First-principles data

rutile germanium(IV) oxide | Boltzmann equation in the hybrid HSE06 | share of the lattice thermal conductivity that is tunnelling between modes at 300 K by the Boltzmann equation in HSE06 0.55 % | ratio of the best direction's lattice thermal conductivity to the worst's at 300 K by the Boltzmann equation in HSE06 1.64 | lattice thermal conductivity in HSE06 at 300 K in the worst direction 38.25 W/(m K) | mean width of the phonons, as a share of their frequency, at 300 K by the Boltzmann equation in HSE06 0.89 % | mean lattice thermal conductivity at 300 K by the Boltzmann equation in HSE06 46.40 W/(m K) [lab value: GeO2 (P42/mnm): thermal conductivity = 52.9 W/(m K) (film, 1100 nm, along c, 300 K, time-domain thermoreflectance)]
sulvanite-type copper tantalum sulfide [P-43m] | Boltzmann equation in the hybrid HSE06 | share of the lattice thermal conductivity that is tunnelling between modes at 300 K by the Boltzmann equation in HSE06 2.10 % | ratio of the best direction's lattice thermal conductivity to the worst's at 300 K by the Boltzmann equation in HSE06 1.00 | lattice thermal conductivity in its worst direction at 300 K by the Boltzmann equation in HSE06 4.75 W/(m K) | mean width of the phonons, as a share of their frequency, at 300 K by the Boltzmann equation in HSE06 2.86 % | mean lattice thermal conductivity in HSE06 at 300 K 4.75 W/(m K)
CuPt-type In0.5Ga0.5P | Boltzmann equation in the hybrid HSE06 | share of the lattice thermal conductivity that is tunnelling between modes at 300 K by the Boltzmann equation in HSE06 0.18 % | ratio of the best direction's lattice thermal conductivity to the worst's at 300 K by the Boltzmann equation in HSE06 1.07 | lattice thermal conductivity in its worst direction at 300 K by the Boltzmann equation in HSE06 47.66 W/(m K) | mean width of the phonons, as a share of their frequency, at 300 K by the Boltzmann equation in HSE06 0.45 % | mean lattice thermal conductivity at 300 K by the Boltzmann equation in HSE06 49.79 W/(m K) | mean lattice thermal conductivity in HSE06 at 300 K in grains of 20 nm 5.16 W/(m K)
TlTaTeO6 [P312] | Boltzmann equation in the hybrid HSE06 | share of the lattice thermal conductivity that is tunnelling between modes at 300 K by the Boltzmann equation in HSE06 5.78 % | ratio of the best direction's lattice thermal conductivity to the worst's at 300 K by the Boltzmann equation in HSE06 9.37 | lattice thermal conductivity in its worst direction at 300 K by the Boltzmann equation in HSE06 0.38 W/(m K) | mean width of the phonons, as a share of their frequency, in HSE06 at 300 K 3.1 % | mean lattice thermal conductivity in HSE06 at 300 K 2.49 W/(m K)